HSE06 predicts that vanadium sesquioxide (V2O3) [P1, #1] has a calculated band gap of 2.92 eV. Experiment gives V2O3 (C2/c) a band gap of 0.6 eV (at an unstated temperature).